Simulation summary

Within HSE06@PBE, CdCl2 (cadmium chloride) in R-3m, #166 (+2.4% biaxial strain in the (0001) plane, other dimensions held) is found to have a theoretical band gap E_g of 4.6 eV. Experiment gives unstrained CdCl2 (R-3m) a band gap of 6.4 eV (single crystal, near-normal-incidence reflectance).

LiMgPdSb (lithium magnesium palladium antimonide) in F-43m, #216 was studied in PET-OMAD-S (machine-learned potential), where its formation energy per atom equals -0.6 eV/atom.

intermetallic TaIrNiAl in P4mm, #99 was studied in r2SCAN (remark: without LO-TO splitting), where its highest-frequency Γ mode without LO–TO splitting equals 345 cm-1.

Within PBE0@PBE, fluorite CdF2 in Fm-3m, #225 (at 6 GPa) is found to have a theoretical band gap E_g of 6.1 eV. Experimentally, CdF2 (Fm-3m) at ambient pressure has a band gap of 8.0 eV (approximate).

intermetallic Ta2IrCu in I4/mmm, #139 was studied in PBEsol, where its bulk elastic modulus equals 245 GPa.

intermetallic Cu3Ir in Pm-3m, #221 was studied in PW91, where its formation energy per atom equals 0.1 eV/atom.

Within PBEsol, 2H-CuInO2 in P63/mmc, #194 (at 4 GPa) is found to have a ΔV/V_0 of -2.949 %.

ordered Mg0.5Cd0.5S in P3m1, #156 (+3% uniaxial strain along [0001]) was studied in PBEsol, where its lowest zone-center optical phonon frequency (negative if imaginary) equals 60.64 cm-1, its directionally averaged lattice thermal conductivity κ_L at 300 K equals 12.55 W/m-K, its κ_L (⊥ c, 300 K) equals 13.56 W/m-K, its κ_L,c(300 K) equals 10.53 W/m-K and its isotopically pure lattice thermal conductivity κ_pure at 300 K, averaged over x, y and z equals 12.98 W/m-K.

NNaOSi in R3m, #160 was studied in r2SCAN, where its theoretical band gap E_g equals 0.2 eV.

Within PBEsol, MgZnSe2 in R-3m (-3.6% uniaxial strain along [0001]) is found to have an aggregate shear-wave velocity V_S of 2.522 km/s and a Θ_D (elastic) of 315.0 K.

ordered InP0.5Sb0.5 in R-3m, #166 was studied in PBEsol, where its bulk resistivity × MFP, directional mean equals 10.97 10⁻¹⁶ Ω m², its (ρλ)_ab equals 10.56 10⁻¹⁶ Ω m², its ρ_0λ along c equals 11.90 10⁻¹⁶ Ω m², its Hill-averaged Poisson ratio equals 0.349, its longitudinal wave speed c_L in a polycrystal equals 3.789 km/s and its aggregate shear-wave velocity V_S equals 1.826 km/s.

Within PET-OMat-S (machine-learned potential), RuCoSi2 (ruthenium cobalt silicide) in P4/mmm, #123 is found to have a bulk elastic modulus of 223 GPa.